Calculated properties

Within PBEsol0, ordered Si0.5Ge0.5 (space group Pmma) is found to have a calculated band gap of 1.49 eV. As measured, Si0.5Ge0.5 (alloy, amorphous) has an optical gap of 1.43 eV (film, hydrogenated a-Si,Ge:H, about 50 at.% Ge, magnetron sputtered, Tauc plot).
InGa3PAs3 (space group Pmm2) (+1.5% uniaxial strain along [010]) was studied in HSE03, where its calculated band gap equals 0.75 eV.
Li2P3 (space group C2/m) (at 6 GPa) was studied in r2SCAN meta-GGA, where its calculated band gap equals 0.84 eV.
Zr2HfS3Se3 (space group P3m1) was studied in GW (G₀W₀@PBE), where its calculated band gap equals 1.35 eV.
FeMnB2 (space group Pmc2_1) was studied in DFT (PBE), where its calculated band gap equals 0.00 eV.
Within HSEsol, ordered Sc0.75In0.25N (space group C2/m) (at 6 GPa) is found to have a calculated band gap of 1.99 eV.
GeHfO3 (space group Pm-3m) (cell parameters taken from GeTiO3) was studied in B3LYP, where its calculated band gap equals 3.40 eV.
Within r2SCAN meta-GGA, Ag3Cl2Br (space group I4/mmm) is found to have a calculated band gap of 1.14 eV.
BeMgO2 (space group P3m1) (+1% uniaxial deformation along [1-100]) was studied in GW (G₀W₀@PBE), where its calculated band gap equals 6.97 eV.
Within DFT-LDA, SnSSe (space group P6_3mc) is found to have a calculated band gap of 0.25 eV. Measurements on SnSSe (alloy, P-3m1) find a band gap of 1.59 eV (nanostructure, diffuse reflectance).
Within AM05, SnZrPb2O6 (space group Pmm2) is found to have a calculated band gap of 2.65 eV.
Within PBEsol+U, α-Cr2O3 ((0001) biaxial strain, ε = -3%) is found to have a calculated band gap of 2.63 eV. In the lab, unstrained Cr2O3 (R-3c) shows a band gap of 3.4 eV.